VCuGa2 (P4/mmm) by r2SCAN => calculated electronic band gap 0.0 eV
CoPtNi2 (P4/mmm) by PET-OMat-S (machine-learned potential) => min. optical phonon freq. at Γ (imag. as negative) 140.2 cm^-1
AuBGeS4 (I-4) by PBEsol => theoretical density 5.076 g cm⁻³, ⟨d_NN⟩ 2.047 angstrom, a-axis lattice constant 5.417 angstrom, lattice parameter c 9.113 angstrom, avg. NN distance at the Au site (4 neighbors) 2.437 angstrom
alpha-cristobalite SiO2 by DD-RSH-CAM => calculated electronic band gap 10.8 eV [lab value: SiO2 (phase not stated): band gap 9.0 eV (300 K)]
MoRuCo (P63/mmc), +1.5% [1-100] uniaxial strain by r2SCAN => mean strain normal to the load axis -0.416 %
In5Al2P5As2 (Imm2) by r2SCAN => calculated smallest valence-to-conduction band gap at the same k-point 1.190 eV
SrPb3V2O8 (Amm2) by r2SCAN => total magnetic moment per atom 0.1 μ_B/atom
TiPt2SSe5 (P3m1), +2% biaxial strain in the (0001) plane by GFN1-xTB (tight binding) (remark: doubtful: it relaxed to a cell whose proportions differ from the given one's by over 8%) => electronic density of states near the Fermi level (within about 0.2 eV) 1.215 states/eV per atom, E_strain 4.565 meV per atom, average of the two in-plane principal stresses (tension taken as positive) 1.970 GPa
Hf2Sn3S2Se8 (P3m1), (0001) plane strained biaxially by +4.5%, remaining dimensions unchanged by rev-vdW-DF2 => calculated electronic band gap 0.5 eV
Ba2Cu2Cr2TeS5 (Pm) by HSE06 => total magnetic moment per atom 0.5 μ_B/atom
MgGaF5 (C2/c), (100) plane strained biaxially by -3.6%, remaining dimensions unchanged by HSE06 => calculated electronic band gap 8.1 eV
SrEu4Ag5 (P4/mmm) by HSE06 => spin polarization P close to the Fermi level 24.33 %, highest spin moment of any atom 7.152 μB
MgMn3Te4 (P-43m) by BLYP (remark: not the ground state) => highest spin moment of any atom 4.291 μB
IrSi (P21/c) by HSE06 => mean atomic volume 14 Å^3/atom [lab value: IrSi (Pnma): volume 13.99 Å³/atom (diffraction)]
Cu2Ge3 (P63/mmc) by r2SCAN => electronic density of states near the Fermi level (within about 0.2 eV) 0.359 states/eV per atom
C26H18Se2 (P-1), pressure: 1 GPa by r2SCAN+D3(BJ) (remark: without LO-TO splitting) => highest phonon wavenumber at q = 0 (without LO–TO splitting) 3227 cm^-1